DFT results

orthorhombic LuFeO3 (Pnma) by optB86b-vdW => mean atomic volume 10.9 Å^3/atom; vs experiment: volume 10.94 Å³/atom (diffraction)
BiSbTeSe2 (R3m) by RPBE (remark: it relaxed far from the starting structure; of the electrons alone, at long wavelengths) => refractive index (RI) 3.70, birefringence Δn 2.26
cubic europium(II) fluoride by RPBE => long-wavelength transverse optical (TO) phonon frequency 137 cm-1; vs experiment: zone-centre TO phonon 194 cm⁻¹ (fluorite, infrared-active F1u mode)
EuIr2Si2 (No. 139) by r2SCANh => ΔEf -1.08 eV atom⁻¹
GaAs (gallium arsenide) by r2SCAN+D4 => elastic stiffness coefficient c33 120 GPa, elastic stiffness coefficient c44 61.7 GPa, elastic stiffness coefficient c66 61.7 GPa; vs experiment: C44 59.4 GPa (zinc blende)
rock-salt thulium arsenide (No. 225) by revPBE => ΔEf -1.46 eV atom⁻¹; vs experiment: formation enthalpy -1.58 eV/atom (NaCl structure)
Rb2Cu2TiS4 (P42/mcm) by rev-vdW-DF2 => ΔEf -1.14 eV atom⁻¹
rock-salt lithium bromide by optB86b-vdW => cell parameter a 5.453 angstrom; vs experiment: a = 5.501 Å (300 K)